DFT results

Calculations on L12 SnPd<sub>3</sub> (Pm-3m) with G0W0@r2SCAN yield a lifetime of electrons at 2 eV by G0W0 of 14.8 fs, an inelastic mean free path of electrons at 2 eV by G0W0 of 15.8 nm, an inelastic mean free path of electrons at 5 eV by G0W0 of 2.9 nm, a lifetime of holes at 2 eV by G0W0 of 4.8 fs and an inelastic mean free path of holes at 2 eV by G0W0 of 1.0 nm.

Calculations on BiTeCl (P63mc) with r2SCAN+rVV10 yield an energy of formation of -0.72 eV per atom. Experimentally, BiTeCl (P63mc) has a formation enthalpy of -165.2 kJ/mol, or -0.5709 eV/atom (298 K, from decomposition vapour pressure data).

With r2SCAN, we obtain for SnZnFe<sub>4</sub>Nb<sub>2</sub> (R-3m) an energy of formation of 0.01 eV per atom.

Calculations on In<sub>4</sub>ZnMgGe<sub>2</sub>N<sub>8</sub> (Pm) with r2SCANh yield a volume of 13.4 Å³ per atom.

With r2SCAN, we obtain for Hf2Zr3N4 (P-3m1) an energy of formation of -1.73 eV per atom.

Calculations on Nb<sub>5</sub>SiSb<sub>2</sub> (010) (Pnma) with r2SCAN+rVV10 yield a work function of 4.52 eV.

With r2SCAN, we obtain for Al17P6 (P-4m2) a net moment of 0.00 μB per atom.

Calculations on CuNaO<sub>2</sub> (C2/m) with HSE06 yield a computed band gap of 2.51 eV.

Calculations on KLa2CuO4 (P-3m1) with r2SCAN+U yield a density of 5.03 g/cm³ and an energy above competing phases of 38 meV/atom.

With r2SCAN+rVV10, we obtain for TaAuAg<sub>2</sub>Te<sub>4</sub> (P-42m) a bulk modulus of 25 GPa.

With r2SCAN with the coupling to phonons, we obtain for CdRh<sub>4</sub>Y (F-43m) (spin-orbit: if heavy) a Sommerfeld coefficient γ in r2SCAN, with any correction for spin-orbit coupling of 15.75 mJ/(mol K²).

With r2SCAN, we obtain for SnHgK<sub>2</sub>Te<sub>4</sub> (I-4) a net moment of 0.00 μB per atom.

Calculations on BaSr<sub>2</sub>As<sub>2</sub>O<sub>8</sub> (0001) (R-3m) with r2SCAN yield a surface energy of 0.68 J/m².

Calculations on Ta<sub>5</sub>CN<sub>4</sub> (P-6m2) (start: PBEsol) with G0W0@PBEsol yield a lifetime of electrons at 2 eV by G0W0 from PBEsol of 15.6 fs, an inelastic mean free path of electrons at 2 eV by G0W0 from PBEsol of 8.0 nm, a lifetime of holes at 2 eV by G0W0 from PBEsol of 4.6 fs, an inelastic mean free path of holes at 2 eV by G0W0 from PBEsol of 1.2 nm and an inelastic mean free path of electrons at 5 eV by G0W0 from PBEsol of 1.3 nm.

Calculations on ZrBeB (P63/mmc) with phonons alone in r2SCAN, at 300 K yield a mean free path of electrons at 300 K in r2SCAN of 7.5 nm.

Calculations on GaSiAsSe (P-6m2) with vdW-DF3-opt2 yield an energy of formation of -0.30 eV per atom.

Calculations on Cd1 Cl4 Mg1 (P2/m) (temperature: 300) with Boltzmann equation in r2SCAN+rVV10 yield a mean lattice thermal conductivity at 300 K by the Boltzmann equation in r2SCAN of 2.88 W/(m K), a lattice thermal conductivity in r2SCAN with dispersion forces at 300 K in the worst direction of 0.94 W/(m K), a ratio of the best direction's lattice thermal conductivity to the worst's at 300 K by the Boltzmann equation in r2SCAN of 4.72, a mean width of the phonons, as a share of their frequency, in r2SCAN with dispersion forces at 300 K of 3.7 % and a share of the lattice thermal conductivity that is tunnelling between modes at 300 K by the Boltzmann equation in r2SCAN of 5.98 %.

With r2SCAN, we obtain for BeAl2SnP4 (I-4) a volume of 20.3 Å³ per atom.

With harmonic phonons (r2SCAN+U, with PBEsol+U's Born charges), we obtain for TaCrLu<sub>2</sub>O<sub>7</sub> (P4<sub>1</sub>22) a lowest optical phonon at Γ (negative if imaginary) by r2SCAN+U of -4 cm⁻¹, a highest phonon at Γ without the LO shift by r2SCAN+U of 863 cm⁻¹, a lowest phonon among the waves that double the cell (negative if imaginary) by r2SCAN+U of 17 cm⁻¹ and a top of the phonon spectrum by r2SCAN+U of 871 cm⁻¹.

With self-consistent phonons (a learned potential corrected by r2SCAN, on DFT's structure as the potential relaxed it when warm), we obtain for Sn<sub>4</sub>BiPTe<sub>4</sub> (Cm) (temperature: 300) a lowest static frequency in the superlattice at 300 K by SCPH in a potential corrected to r2SCAN of 20 cm⁻¹, a static frequency of the softest mode that doubles the cell at 300 K by SCPH in a potential corrected to r2SCAN of 20 cm⁻¹, a static frequency of the lowest optical mode at Γ at 300 K by SCPH in a potential corrected to r2SCAN of 33 cm⁻¹, a static frequency of the lowest optical mode at Γ, if it's polar, at 300 K by SCPH in a potential corrected to r2SCAN of 33 cm⁻¹, an anharmonicity σ at 300 K by SCPH in a potential corrected to r2SCAN of 0.34 and a volume at 300 K by SCPH in a potential corrected to r2SCAN of 31.55 Å³ per atom.

With HSE06 with spin-orbit coupling where it matters, over all directions, we obtain for GaSiTe (R-3m) a mean electron mass of 0.25 electron masses.

Calculations on SnFe<sub>8</sub> (R-3) (double counting: fixed, bands: r2scan, kelvin: 600) with r2SCAN+DMFT at 600 K with a fixed double counting, paramagnetic, with an assumed rate for phonons yield a resistivity at 600 K by DMFT of 119 μΩ cm and a Seebeck coefficient at 600 K by DMFT of -2 μV/K.

With r2SCAN, we obtain for MoSi2-type Al<sub>2</sub>Os a density of 9.79 g/cm³ and a cohesive energy of 5.73 eV/atom.

With r2SCAN, we obtain for CdSbP (104) (P4<sub>1</sub>2<sub>1</sub>2) a surface energy of 0.49 J/m².